Simulation summary

monoclinic Ti<sub>2</sub>Mn<sub>3</sub>Li<sub>3</sub>O<sub>10</sub> [C2/m, monoclinic] was studied in r2SCAN+U, where its calculated minimum direct band gap equals 1.86 eV.
Within HSE06, orthorhombic NbAgCs<sub>2</sub>S<sub>4</sub> [Fddd, orthorhombic] is found to have a calculated minimum direct band gap of 3.28 eV.
Within HSE06, kyawthuite (BiSbO4) [C2/c] is found to have a calculated minimum direct band gap of 4.52 eV and a calculated SOC-corrected band gap of 4.10 eV.
monoclinic Na<sub>4</sub>AlHfSi<sub>2</sub>O<sub>12</sub>P [Cc, monoclinic] was studied in PBE0, where its calculated minimum direct band gap equals 6.79 eV and its mass density equals 3.74 g/cm3.
Ag2MgSnTe4 [I-42m] was studied in HSE06, where its calculated minimum direct band gap equals 0.82 eV and its calculated SOC-corrected band gap equals 0.59 eV.
monoclinic potassium hexabromostannate was studied in HSE06, where its calculated minimum direct band gap equals 2.90 eV and its calculated SOC-corrected band gap equals 2.82 eV.
Mg2Cd2Te3S [C2] was studied in HSE06, where its calculated minimum direct band gap equals 2.32 eV and its calculated SOC-corrected band gap equals 2.12 eV.
orthorhombic BeHg<sub>2</sub>Te<sub>3</sub> [Cmc2<sub>1</sub>, orthorhombic] was studied in HSE06, where its calculated minimum direct band gap equals 1.22 eV and its calculated SOC-corrected band gap equals 0.93 eV.
In experiments on PbSe (Fm-3m), the smallest direct gap is 0.29 eV (rocksalt, 300 K) and the band gap is 0.27 eV (powder, diffuse reflectance). Within HSE06, B1 lead selenide is found to have a calculated minimum direct band gap of 0.79 eV and a calculated SOC-corrected band gap of 0.22 eV.
tetragonal Ti<sub>3</sub>Sm<sub>2</sub>Na<sub>2</sub>O<sub>10</sub> [I4/mmm, tetragonal] was studied in HSE06 (remark: 4f levels left out), where its calculated minimum direct band gap equals 4.05 eV and its calculated SOC-corrected band gap equals 3.68 eV.
tetragonal SnGa<sub>4</sub>Sb<sub>2</sub>Se [I-42m, tetragonal] was studied in HSE06, where its calculated minimum direct band gap equals 0.66 eV and its calculated SOC-corrected band gap equals 0.52 eV.
Within HSE06, sodalite-type Al<sub>6</sub>Sr<sub>4</sub>O<sub>12</sub>Te is found to have a calculated minimum direct band gap of 3.76 eV and a calculated SOC-corrected band gap of 3.56 eV.
Within HSE06, LaBiO2I2 [P4mm] is found to have a calculated minimum direct band gap of 2.76 eV.
rhombohedral Sn<sub>4</sub>GeTe<sub>4</sub>Se [R3m, rhombohedral] was studied in HSE06, where its calculated minimum direct band gap equals 0.59 eV and its calculated SOC-corrected band gap equals 0.25 eV.
Within HSE06, tetragonal Gd<sub>4</sub>Si<sub>2</sub>O<sub>7</sub>Se<sub>3</sub> [I4<sub>1</sub>/amd, tetragonal] is found to have a calculated minimum direct band gap of 3.07 eV.
In the lab, Al6C3N2 (R-3m) shows a density of 3.04 g/cm³. Within HSE06, rhombohedral Al<sub>6</sub>C<sub>3</sub>N<sub>2</sub> [R-3m, rhombohedral] is found to have a calculated minimum direct band gap of 3.27 eV, a mass density of 3.16 g/cm3 and a signed distance to the hull of all other phases (positive above) of 56 meV atom⁻¹.